## monoclinic Ba2CaSnSe4 [P2/m, No. 10]
PET-MAD-S 1.6 (machine-learned potential) results
arithmetic mean of the Voigt and Reuss shear moduli: 27.12 GPa
Young's modulus E in the Hill approximation: 67.56 GPa
polycrystalline Poisson's ratio ν (Hill average): 0.246
speed of sound (longitudinal, polycrystalline): 4.030 km s⁻¹
polycrystalline transverse sound velocity: 2.340 km s⁻¹
Debye temperature Θ_D from the average sound velocity: 245.0 K

## tetragonal GdAuZn2Ga [I-4m2, No. 119]
SevenNet-l3i5 (machine-learned potential) results
E_f: -0.5 eV per atom

## AlB2-type tantalum diboride [P6/mmm, No. 191]
HSE06 results
electronic density of states near the Fermi level (within about 0.4 eV): 0.285 states/eV per atom

## rhombohedral ordered Sc0.5Al0.5N [R-3m, No. 166], at 16 GPa
PBEsol results
ε(0): 27

## SrCdWMoO8 [I-4]
DD-RSH-CAM+SOC results
theoretical energy band gap: 5.9 eV

## trigonal Au2CrO2 [P-3m1, No. 164]
r²SCAN results
lowest q = 0 optical phonon frequency ν_opt (minus sign if imaginary): 15.81 cm^-1

## monoclinic YSbS3 [P21/m, No. 11]
PBEsol results
directional harmonic mean hole mass ⟨1/m_h*⟩⁻¹: 0.611 m_0
arithmetic mean of the Voigt and Reuss shear moduli: 31.95 GPa
Young's modulus E in the Hill approximation: 82.26 GPa
polycrystalline Poisson's ratio ν (Hill average): 0.287
speed of sound (longitudinal, polycrystalline): 4.839 km s⁻¹
polycrystalline transverse sound velocity: 2.644 km s⁻¹

## Sc3Ir3Co3Al2In [Imm2]
PET-OMat-S (machine-learned potential) results
E_f: -0.7 eV per atom

## tetragonal Zn3TiRh4 [P4/mmm, No. 123]
LDA results
remark: doubtful: it includes the strain energy of another functional's geometry
E_f: -0.6 eV per atom

## Au [Fm-3m]
PET-OMat-S (machine-learned potential) results
atomic volume: 18 Å³ per atom
measured: volume = 16.88 Å³/atom (293 K, diffraction)

## Sc4Se3STe2 [C2], on the lattice of Y4Se3STe2
HISS results
theoretical E_g (direct): 2.735 eV

## monoclinic ordered BeTe0.5S0.5 [P2/m, No. 10]
LDA (VWN) results
remark: doubtful
directional harmonic mean hole mass ⟨1/m_h*⟩⁻¹: 0.384 m_0

## cubic Ba2RuInO6 [Fm-3m, No. 225], +0.5% biaxial strain in the (111) plane
SevenNet-0 (machine-learned potential) results
remark: not the ground state
lowest q = 0 optical phonon frequency ν_opt (minus sign if imaginary): -51.23 cm^-1

## rhombohedral cadmium metastannate [R-3c, No. 167]
DD-r2SCANH results
theoretical E_g (direct): 3.414 eV
measured: CdSnO3 (Pnma): optical gap = 3.0 eV (at an unstated temperature)

## cubic Ba2Sb [Fm-3m, No. 225], on the lattice of Ba2As
TM results
electronic density of states near the Fermi level (within about 0.2 eV): 0.811 states/eV per atom
Fermi velocity averaged over the Fermi surface: 3.277 10⁵ m/s

## tetragonal Zr2Ag3 [I4/mmm, No. 139]
r²SCAN results
electronic density of states near the Fermi level (within about 0.2 eV): 0.994 states/eV per atom
free-carrier plasma energy averaged over all directions: 3.029 eV
intraband plasma frequency ω_p (E ∥ ab): 3.270 eV
c-axis Drude plasma frequency: 2.480 eV
mean ρ_0 × λ over crystal directions: 14.63 10⁻¹⁶ Ω m²
basal-plane resistivity scaling figure of merit (ρ_0λ): 12.27 10⁻¹⁶ Ω m²

## rhombohedral Cd3Zn4O7 [R3m, No. 160]
SevenNet-l3i5 (machine-learned potential) results
C44: 18.66 GPa
polycrystalline Poisson's ratio ν (Hill average): 0.395
speed of sound (longitudinal, polycrystalline): 4.998 km s⁻¹
polycrystalline transverse sound velocity: 2.080 km s⁻¹
Debye temperature Θ_D from the average sound velocity: 288.8 K

## Zr2P2S [I4/mmm]
r²SCAN results
theoretical energy band gap: 0.0 eV

## monoclinic ordered BaGaAlSe3.5S0.5 [Cm, No. 8]
r²SCAN results
remark: doubtful
directional harmonic mean hole mass ⟨1/m_h*⟩⁻¹: 0.687 m_0

## tetragonal Pt2NiRu5 [I4/mmm, No. 139], on the lattice of Co2NiRu5
MS0 results
theoretical energy band gap: 0.0 eV

## monoclinic Cu2HgGeSSe3 [Cm, No. 8]
r²SCAN results
remark: doubtful: the gap is so narrow that the bands may be crossed or inverted
theoretical E_g (direct): 0.060 eV

## monoclinic discandium trisulfide [C2/m, No. 12]
r²SCAN results
lowest q = 0 optical phonon frequency ν_opt (minus sign if imaginary): 128.6 cm^-1

## rhombohedral FrKF2 [R-3m, No. 166]
PET-MAD-S 1.6 (machine-learned potential) results
atomic volume: 25 Å³ per atom

## tetragonal Ta2MoAlN2 [P4/nmm, No. 129]
PET-MAD-S 1.6 (machine-learned potential) results
lowest q = 0 optical phonon frequency ν_opt (minus sign if imaginary): 60.74 cm^-1